Simulation summary

FeNiB<sub>2</sub> (P2<sub>1</sub>/m), (0 1 0) surface plane, d<sub>slab</sub> = 7.5 Å | PBEsol (remark: doubtful) | electron affinity χ 5.3 eV
In<sub>2</sub>Ga<sub>3</sub>As<sub>5</sub> (R3m), (11-20) surface plane, d<sub>slab</sub> = 4.1 Å | r2SCAN+D3(BJ) | electron affinity χ 3.6 eV
zinc-blende CdTe (F-43m), (110) surface, 9.2 Å film | HSE06@PBE | E<sub>vac</sub> − E<sub>VBM</sub> 5.7 eV; vs measured: ionisation energy = 5.8 eV ((110) face)
Ba<sub>2</sub>BiSbO<sub>4</sub>Cl<sub>2</sub> (Amm2), neutral O monovacancy (V<sub>O</sub>), 30-atom simulation cell | PBEsol | theoretical width of the largest electronic gap close to E<sub>F</sub> 1.685 eV | theoretical E<sub>gap</sub> (HOMO-LUMO) 1.685 eV
alumotantite (AlTaO<sub>4</sub>), (0 1 0) surface plane, d<sub>slab</sub> = 11.3 Å | AM05 | theoretical minimum direct band gap 3.282 eV
CrB-type CaSi, (1 0 0) surface plane, d<sub>slab</sub> = 9.0 Å | LDA | E<sub>vac</sub> − E<sub>F</sub> 3.5 eV
tetragonal SiS<sub>2</sub> | SevenNet-0 (machine-learned potential) | volume 23 Å³/atom; vs measured: volume = 21.34 Å³/atom (diffraction)
Ru<sub>2</sub>CoCuAl<sub>2</sub> (Cmmm), (1 0 0) surface plane, d<sub>slab</sub> = 6.2 Å | PBE | theoretical band gap 0.0 eV
ZnSnPAs (P3m1) | HSE06 | theoretical width of the largest electronic gap close to E<sub>F</sub> 0.678 eV | theoretical E<sub>gap</sub> (HOMO-LUMO) 0.678 eV
wurtzite MgSe, (11-20) surface plane, d<sub>slab</sub> = 10.5 Å | r²SCAN | electron affinity χ 3.0 eV
L12-ordered Fe<sub>3</sub>Pt, Mn substitutional on Fe (Mn<sub>Fe</sub>), doped with 4.17% manganese | PBEsol | a-axis lattice constant 3.675 Å | avg. dopant–NN distance (12 neighbors) 2.625 Å | change in cell volume per atom 0.596 %
PtNi<sub>6</sub> (C2/m), (1 0 0) surface plane, d<sub>slab</sub> = 5.0 Å | PBE | magnetic moment per atom 0.7 μ_B/atom
WMoSeTe<sub>3</sub> (Cm), neutral Te monovacancy (V<sub>Te</sub>) (site 6 of 6), relative to the pure elements, supercell of 24 atoms | rev-vdW-DF2 | defect formation enthalpy ΔH<sub>f</sub> 2.8 eV
RuIr (P-6m2), (11-20) surface plane, d<sub>slab</sub> = 9.5 Å | MACE-MPA-0 (machine-learned potential) | γ<sub>surf</sub> 3.1 J/m²
2H-TaS2 (P63/mmc) | PBE+D3(BJ) | volume 18 Å³/atom; vs measured: volume = 19.18 Å³/atom (diffraction)
MgZnO<sub>2</sub> (P3m1), neutral O monovacancy (V<sub>O</sub>) (next to 1 Mg and 3 Zn), 36-atom supercell at +1.5% equibiaxial strain parallel to (0001), pure elements as reservoirs | LDA | defect formation enthalpy ΔH<sub>f</sub> 5.0 eV